Simulation summary

tetragonal CaZr$_2$Pt$_3$ in P4/mmm was studied in AM05, where its calculated band gap equals 0.00 eV. cubic ordered Mg$_{0.25}$Zn$_{0.75}$S in P$\bar{4}$3m ((001) biaxial strain, ε = -3%) was studied in DFT-PBEsol, where its calculated smallest direct gap equals 2.302 eV. Experimentally, Mg0.25Zn0.75S (alloy, P63mc) has a band gap of 3.95 eV (film, 300 K, optical transmission). Within DFT-PBEsol, TiRuAu2 in P4/mmm is found to have a formation energy of -0.29 eV/atom. cubic K$_2$NaSb in F$\bar{4}$3m was studied in DFT-PBEsol, where its formation energy equals -0.40 eV/atom.